{"compound": "CdN2", "space_group": "P6/mmm", "method": "PBEsol", "atomic volume [Å^3/atom]": 17}
{"compound": "Pd7Sn", "space_group": "Fm-3m", "method": "MACE-MPA-0 (machine-learned potential)", "E_f [eV/atom]": -0.3}
{"compound": "rock-salt CaO", "space_group": "Fm-3m", "system": "+1.8% shear strain between [110] and [001]", "method": "r²SCAN-L", "strain energy E_s [meV/atom]": 1.086, "shear stress component [GPa]": 1.433}
{"compound": "Y2ScCu3O6", "space_group": "C2/m", "method": "MACE-MPA-0+D3(BJ) (machine-learned potential)", "E_f [eV/atom]": -2.5}
{"compound": "SrPt3Si2", "space_group": "P6/mmm", "method": "PET-MAD-S 1.6 (machine-learned potential)", "E_f [eV/atom]": -0.9}
{"compound": "SC16 GaAs", "space_group": "Pa-3", "system": "+3% uniaxial strain along [001], other dimensions held", "method": "PBEsol", "remark": "without LO-TO splitting", "highest phonon wavenumber at q = 0 (without LO–TO splitting) [1/cm]": 239, "experiment": "unstrained GaAs (F-43m): highest zone-centre phonon = 267.5 cm⁻¹ (zone-centre TO phonon)"}
{"compound": "A15 V3Ge", "space_group": "Pm-3n", "system": "-0.5% uniaxial strain along [001]", "method": "HSE12s", "calculated VBM–CBM gap [eV]": 0.0, "experiment": "unstrained V3Ge (Pm-3n): band gap = 0 eV (a metal, no gap)"}
{"compound": "MgHgO2", "space_group": "C2/c", "method": "SevenNet-0 (machine-learned potential)", "E_f [eV/atom]": -1.5}
{"compound": "Rh3Al", "space_group": "P63/mmc", "method": "LDA", "density of states N(E) averaged over approximately E_F ± 0.2 eV [states/eV per atom]": 0.756}
{"compound": "Nb2Ru3Sn2", "space_group": "R3m", "method": "MACE-MPA-0 (machine-learned potential)", "E_f [eV/atom]": -0.3}
{"compound": "SrAuSF", "space_group": "P4/nmm", "method": "BEEF-vdW", "atomic volume [Å^3/atom]": 20}
{"compound": "TaSb2", "space_group": "P4/nmm", "system": "on the lattice of HfSb2", "method": "LDA", "density of states N(E) averaged over approximately E_F ± 0.2 eV [states/eV per atom]": 0.561}